Simulation summary

monoclinic MgBe2Se3 (Cc, monoclinic), in the unit cell of MgBe2S3 by HSE06 → computed band gap 3.2 eV
trigonal PdAuIn2 (P-3m1, trigonal), biaxially strained by +3% in the (0001) plane, cell otherwise fixed by HSE12 → computed band gap 0.0 eV
orthorhombic CdAlNO (Pmc21, orthorhombic), in the unit cell of ZnAlNO by DD-RSH-CAM → computed band gap 3.3 eV
tetragonal WMoPd4 (P4/mmm, tetragonal) by HSE06 → computed band gap 0.0 eV
tetragonal LaZrPb (P4/nmm, tetragonal) by r2SCAN → computed band gap 0.0 eV
rhombohedral Ga3AlAs3N (R3m, rhombohedral) by TASK → computed band gap 0.0 eV
RbKF2 (R-3m) by HSE06 → computed band gap 7.8 eV
rhombohedral CaTaP2 (R-3m, rhombohedral) by WC → computed band gap 0.0 eV
Al2CO (R-3m), +2.25% biaxial strain in the (10-10) plane by HSE06 → computed band gap 1.4 eV
rhombohedral K3Cu3P2 (R-3m, rhombohedral) by PBEsol → computed band gap 1.2 eV
ScHfNi (P4/nmm) by r2SCAN → computed band gap 0.0 eV
hexagonal W3Te4 (P63/m, hexagonal), under uniaxial strain of +3% in the [1-100] direction by HSE06 → computed band gap 0.0 eV
orthorhombic Ti2AgAl3 (Cmmm, orthorhombic) by HSE06 → computed band gap 0.0 eV
monoclinic CaLaZn (Cm, monoclinic) by PBEsol (remark: doubtful: it relaxed to a cell whose proportions differ from the given one's by over 8%) → computed band gap 0.0 eV
monoclinic CsRbOsO2F4 (Cm, monoclinic), biaxially strained by -1.5% in the (001) plane by B1WC → computed band gap 2.9 eV
rhombohedral YScO3 (R3c, rhombohedral) by HSE06 → computed band gap 6.3 eV; vs experimental value: YScO3 (amorphous): band gap 6.0 eV (film)
Cd4SeTe3 (Cmmm), on the lattice of Ca4SeTe3 by HSE06 → computed band gap 0.0 eV
tetragonal Mg3Sn3Zn2O8 (P4mm, tetragonal) by HSE06 → computed band gap 1.4 eV
tetragonal Ga2PN (P4/mmm, tetragonal), biaxially strained by +2.4% in the (001) plane by HSE06 → computed band gap 0.0 eV
tetragonal Cd2ZnSe3 (I-4m2, tetragonal), at 1.5 GPa by MS2 → computed band gap 1.1 eV; vs experimental value: Cd2ZnSe3 (alloy, P63mc) at ambient pressure: band gap 1.99 eV (295 K, photoluminescence)
trigonal Cd2Zn4SeTe5 (P3m1, trigonal) by HSEsol → computed band gap 1.1 eV
monoclinic Rb2CsKAg4Te4 (C2/m, monoclinic) by PBEsol → computed band gap 0.4 eV
AuAgIn2 (Pm) by HSEsol → computed band gap 0.0 eV
monoclinic MgAl2HfN4 (P2/m, monoclinic) by r2SCAN → computed band gap 1.2 eV